Simulation summary

NaSrBe2Ge2 (P63/mmc) by isotropic Eliashberg theory in PBEsol → isotropic Eliashberg T$_c$ 1.1 K
tetragonal Lu$_2$NiPd (P4/mmm, No. 123) by isotropic Eliashberg theory in PBEsol → isotropic Eliashberg T$_c$ 0.0 K
tetragonal ScZrPS (P4/mmm, No. 123) by isotropic Eliashberg theory in PBEsol → isotropic Eliashberg T$_c$ 4.3 K
cubic Nb$_6$PbSb (Pm$\bar{3}$, No. 200) by isotropic Eliashberg theory in PBEsol → isotropic Eliashberg T$_c$ 11.4 K
hexagonal Ti$_2$Ta$_2$Cu$_3$ (P6/mmm, No. 191) by isotropic Eliashberg theory in PBEsol → isotropic Eliashberg T$_c$ 2.7 K
A15 Mo$_3$Ge by isotropic Eliashberg theory in PBEsol → isotropic Eliashberg T$_c$ 1.0 K; vs observed: superconducting temperature = 1.43 K
LiPdCuGe (F-43m) by isotropic Eliashberg theory in r²SCAN → isotropic Eliashberg T$_c$ 3.0 K
cubic YbPdH$_3$ (Pm$\bar{3}$m, No. 221) by isotropic Eliashberg theory in PBEsol → isotropic Eliashberg T$_c$ 0.0 K